trigonal K2GeF6: calculated and measured properties

Density: calculated: HSE06+D3 3.52 g/cm³; DFT (PBEsol) 3.45 g/cm³; DFT (PBE) 3.18 g/cm³; r2SCAN0 3.54 g/cm³; r2SCAN meta-GGA 3.5 g/cm³; r2SCAN+rVV10 3.61 g/cm³; HSE06 hybrid DFT 3.32 g/cm³ | lab: 3.32 g/cm³
Highest zone-center phonon (calculated without LO-TO splitting): calculated: r2SCAN meta-GGA 611 cm⁻¹; MACE-MPA-0 (machine-learned potential) 563 cm⁻¹; r2SCAN+rVV10 617 cm⁻¹; DFT (PBEsol) 582.1 cm⁻¹ | lab: 630 cm⁻¹ (powder, Raman)
Lattice constant c: calculated: DFT (PBEsol) 4.645 Å; r2SCAN meta-GGA 4.614 Å | lab: 4.65 Å (X-ray diffraction)